Simulation summary

DFT (r2SCAN) predicts that HfSi₂O₆ (space group No. 15) has a V/N of 13.1 Å³/atom.
r2SCAN+U predicts that Mg2VF6 (space group P42/mnm) has a V/N of 11.4 Å³/atom.
hybrid DFT (HSE06) gives tetragonal cuprous sulfide a V/N of 15.1 Å³/atom. When Cu2S (P43212) is measured, the volume is 15.02 Å³/atom (diffraction).
DFT (r2SCAN) gives BaAg₂Sn₂ (space group No. 139) a V/N of 27.1 Å³/atom. In experiments on BaAg2Sn2 (I4/mmm), the volume is 26.26 Å³/atom (diffraction).
DFT (r2SCAN) gives YMg₂In₃ (space group No. 47) a V/N of 23.8 Å³/atom.
r2SCANh gives YSbTe (space group No. 62) a V/N of 28.4 Å³/atom.
DFT (r2SCAN) gives Sr₃SiO₅ (strontium oxyorthosilicate) (space group No. 140) a V/N of 14.2 Å³/atom. Experimentally, Sr3SiO5 (P4/ncc) has a volume of 14.44 Å³/atom (diffraction).
r2SCAN+rVV10 predicts that HfMoTc (space group No. 63) has a V/N of 16.6 Å³/atom.
r2SCAN+U+rVV10 predicts that Mg₂MnF₆ (space group No. 136) has a V/N of 11.5 Å³/atom.
r2SCAN+rVV10 predicts that Sc2N (space group R-3m) has a V/N of 15.8 Å³/atom.
PBE0 gives rhombohedral indium sesquioxide a V/N of 12.7 Å³/atom. In the lab, it shows a volume of 12.61 Å³/atom (diffraction).
DFT (r2SCAN) gives BaTeO4 (space group P21/c) a V/N of 16.9 Å³/atom. When BaTeO4 (P21/c) is measured, the volume is 16.71 Å³/atom (295 K, diffraction).
DFT (r2SCAN) gives Ho₃N₂Se (space group No. 164) a V/N of 16.9 Å³/atom.
r2SCAN+rVV10 predicts that GeSiTe3 (space group P21/c) has a V/N of 32.2 Å³/atom.
DFT (r2SCAN) gives HfHg₆ (space group No. 123) a V/N of 23.0 Å³/atom.
rev-vdW-DF2 predicts that NaBa₂O (space group No. 67) has a V/N of 42.7 Å³/atom.